hexagonal CdS (P63mc) / DFT (r2SCAN) / static εr: 9.0 [observed: CdS (hexagonal, P63mc): static permittivity 8.9 (single crystal)]
rhombohedral C2SiTi (R3m), -2% equibiaxial strain in (0001) / DFT-PBEsol / static εr: 20.3
tetragonal ordered Mg0.75Zn0.25O (P4/mmm) / DFT-PBE / static εr: 13.7
zinc-blende AlN, +1.6% equibiaxial strain in (110) / DFT-PBE / static εr: 8.9 [observed: AlN (F-43m): static permittivity 8.07 (film, from the ellipsometric dielectric function)]
rhombohedral ordered Mg0.5Cd0.5Te (R3m), (0001) in-plane biaxial strain of +1.5%, no out-of-plane cell relaxation / DFT-PBEsol (remark: doubtful) / static εr: 10.0
trigonal As2Hf2S (P-3m1) / DFT-PBE (remark: doubtful) / static εr: 89.8
orthorhombic O4SiTi (Cmmm), same cell size and shape as SiGeO4 / DFT-PBE (remark: doubtful) / static εr: 49.3 [observed: Ti0.5Si0.5O2 (alloy): static permittivity 23 (sol-gel film calcined at 600 C, 0.5 kHz to 13 MHz, approximate)]
wurtzite GaN (P63mc) / RPBE / static εr: 11.3 [observed: static permittivity 8.9 (wurtzite)]
trigonal N2SiZn (P3m1) / DFT-PBE (remark: doubtful) / static εr: 11.0
BaCaF4 (R-3m), on the lattice of SrCaF4 / DFT-PBEsol / static εr: 7.3
anatase O2Ti / DFT-PBE / static εr: 59.4 [observed: static permittivity 31 (anatase, average over directions)]
HfGeO4 (P-421m), -1.2% biaxial strain in the (001) plane / DFT-PBEsol / static εr: 26.8